We ran HSE03 on Pb$_2$Sn$_2$SeTe$_3$ in Pmmm and found that its calculated band gap is 0.0 eV. We ran PW91 on Mg$_4$TiSnO$_8$ in F$\bar{4}$3m (+4.5% shear strain between [110] and [001]) and found that its calculated band gap is 2.9 eV. When a sheet of ZrTiS2Se2 (+0.5% uniaxial strain in its plane, at right angles to a shortest lattice vector) is calculated with PBEsol, the calculated band gap is 0.0 eV. When aluminium selenide in R3 is calculated with GW (G0W0@PBE), the calculated band gap is 2.4 eV. When Al2Se3 (defect wurtzite, P63mc) is measured, the band gap is 3.1 eV (300 K). When WVAs$_2$Cl$_2$ in P$\bar{6}$m2 (at 4 GPa) is calculated with PBE+D3(BJ), the calculated band gap is 0.0 eV. When YSi$_2$NbO$_8$ in I$\bar{4}$ is calculated with GW (G0W0@PBE), the calculated band gap is 4.5 eV. We ran r2SCAN+D3(BJ) on NbReS2Te2 in P-6m2 and found that its calculated band gap is 0.0 eV. When ordered CdSe$_{0.2}$Te$_{0.8}$ in I4/mmm (at 2 GPa) is calculated with PBEsol, the calculated band gap is 0.0 eV. In experiments on CdSe0.2Te0.8 (alloy, F-43m) at ambient pressure, the band gap is 1.43 eV (photoluminescence). We ran PBE0 on In$_4$Te$_2$SeS in P3m1 (-4.5% biaxial strain in the (0001) plane) and found that its calculated band gap is 1.6 eV. When K$_2$HgO$_2$ in I4/mmm (+1% uniaxial strain along [110]) is calculated with r²SCAN, the calculated band gap is 2.5 eV. When manganese trichloride in R$\bar{3}$ is calculated with LDA, the calculated band gap is 0.0 eV. We ran PBE on PtNiCu$_2$ in Cm and found that its calculated band gap is 0.0 eV.